Calculated properties

| compound | symmetry | case | theory | remark | calculated energy band gap [eV] | experimental value |
|---|---|---|---|---|---|---|
| pyrite-type rhodium diselenide | - | - | r2SCAN-L | - | 0.00 | RhSe2 (phase not stated): optical gap = 0.6 eV (300 K, direct) |
| CsCuS6 | P-1 | on the r2SCAN+rVV10 structure | LC-ωPBE | - | 6.82 | band gap = 2.2 eV |
| Cs3Bi2Br9 | P-3m1 | - | r2SCAN, corrected for spin-orbit coupling | - | 1.98 | band gap = 2.56 eV (undoped) |
| rynersonite (calcium metatantalate) | - | - | B3LYP | - | 5.33 | CaTa2O6 (phase not stated): band gap = 4.0 eV |
| β-GeS2 | P21/c | on the r2SCAN+rVV10 structure | HLE17 | - | 2.78 | GeS2 (phase not stated): band gap = 3.4 eV |
| Gd211 (BaGd2CuO5) | Pnma | - | HSE06+D3 | - | 3.68 | - |
| Tl2Hg3Te4 | C2/c | - | BEEF-vdW | - | 0.90 | optical gap = 0.9 eV (at an unstated temperature) |
| PtSe2 | P-3m1 | on the r2SCAN+rVV10 structure | mBJ | - | 0.00 | PtSe2 (1T, P-3m1): band gap = 0.62 eV (film, bilayer, scanning tunneling spectroscopy) |
| chalcopyrite copper gallium selenide | - | on the r2SCAN structure | LC-ωPBE | - | 5.81 | band gap = 1.6 eV |
| CdI2-type VCl2 | P-3m1 | - | DFT-PBEsol | - | 1.38 | - |
| dysprosium vanadate (DyVO4) | I4_1/amd | on the r2SCAN structure | HLE17 | 4f levels left out | 3.05 | optical gap = 3.72 eV (roughly, at an unstated temperature, by diffuse reflectance, on a polycrystal) |
| LBO (lithium triborate) | - | on the r2SCAN structure | r2SCAN with spin-orbit coupling | - | 7.16 | band gap = 7.75 eV (298 K, direct) |
| orthorhombic strontium plumbate | - | on the r2SCAN structure | r2SCAN0 | - | 2.18 | band gap = 1.76 eV (optical) |
| RbSb | P212121 | - | B3LYP | - | 1.41 | band gap = 0.88 eV |
| perovskite rubidium manganese trifluoride | - | on the r2SCAN+U structure | G0W0@r2SCAN | by VASP | 6.68 | - |
| Ruddlesden–Popper Sr3Ti2O7 | I4/mmm | - | DFT-HSE06 | - | 3.47 | band gap = 3.44 eV (powder, 295 K, diffuse reflectance) |
| demicheleite-(Cl) (BiSCl) | Pnma | - | r2SCAN, corrected for spin-orbit coupling | - | 1.57 | band gap = 1.9 eV (powder) |
| phosphorus pentaselenide (P2Se5) | P2_1/c | on the r2SCAN+rVV10 structure | r2SCAN0 | - | 2.82 | - |
| Sn2Ta2O7 | Fd-3m | - | B3LYP | - | 2.83 | - |
| cadmium orthostannate (Cd2SnO4) | Pbam | - | SCAN | - | 1.02 | - |
| Hg7InS6Cl5 | P-1 | - | DFT-PBEsol | - | 1.57 | Hg7InS6Cl5 (triclinic): band gap = 2.54 eV |
| Fe2Ge3 | P-4c2 | - | DFT-HSE06 | - | 0.00 | - |
| B1 lutetium mononitride | - | on the r2SCAN structure | DFT-HSE06 | - | 0.85 | band gap = 1.55 eV (rock-salt) |
| HfB2O5 | P2_1/c | - | HSEsol | - | 6.25 | - |